Simulation summary

## LiHo₂Pt₃ (C2/m)
r2SCAN meta-GGA results
volume: 19 Å³/atom

## V₅CuB₆ (Pmmn)
r2SCAN meta-GGA results
volume: 9 Å³/atom

## Y2Nb3Si4 (Pnma)
r2SCAN meta-GGA results
volume: 18 Å³/atom

## Ba₃Cd₂Sb₂F₄ (I4/mmm)
r²SCAN+rVV10 results
volume: 24 Å³/atom

## NbW₉ (R3̄m)
r2SCAN meta-GGA results
volume: 16 Å³/atom

## CsZr₂N₃ (P3̄m1)
r2SCAN meta-GGA results
volume: 16 Å³/atom

## PtAlSbO₆ (P4₂nm)
r2SCAN meta-GGA results
volume: 10 Å³/atom

## Y₂HTe (P6₃mc)
r²SCAN+rVV10 results
volume: 23 Å³/atom

## Zr₄Zn₂O (C2/m)
r2SCAN meta-GGA results
volume: 18 Å³/atom

## α-quartz GeO2 (P3121)
r2SCAN meta-GGA results
volume: 14 Å³/atom
experiment: volume = 13.54 Å³/atom (298 K, diffraction)

## K2NiF4-type barium orthostannate
r2SCAN meta-GGA results
volume: 16 Å³/atom
experiment: volume = 16.17 Å³/atom (diffraction)

## PrCdGa (P6̄2m)
r2SCAN meta-GGA results
volume: 24 Å³/atom

## Mg3AlTe3Br3 (R3)
r²SCAN+rVV10 results
volume: 33 Å³/atom

## Ta₆AlC₆O₂ (P4̄m2)
r2SCAN meta-GGA results
volume: 11 Å³/atom

## Ta₃CN₂ (P6̄2m)
r²SCAN+rVV10 results
volume: 11 Å³/atom

## LiGa2VN4 (Pmn21)
DFT (PBEsol) results
volume: 11 Å³/atom

## SrCdSbF (P4/nmm)
r²SCAN+rVV10 results
volume: 23 Å³/atom

## CsY4Ni3C9 (Pmn21)
r2SCAN meta-GGA results
volume: 15 Å³/atom

## monteponite (cadmium oxide)
DFT (PBEsol) results
volume: 13 Å³/atom
experiment: volume = 12.95 Å³/atom (diffraction)

## Ni₄Zn₃Al₆Si (P6₃/mmc)
r2SCAN meta-GGA results
volume: 13 Å³/atom

## Be₂GeO₄ (I4̄2d)
DFT (PBEsol) results
volume: 9 Å³/atom

## MnFe (Pmma)
r2SCAN meta-GGA results
volume: 13 Å³/atom

## lithium strontium orthosilicate (I4̄2m)
r2SCAN meta-GGA results
volume: 11 Å³/atom

## Cd₉O₂S₇ (P4̄m2)
r2SCAN meta-GGA results
volume: 23 Å³/atom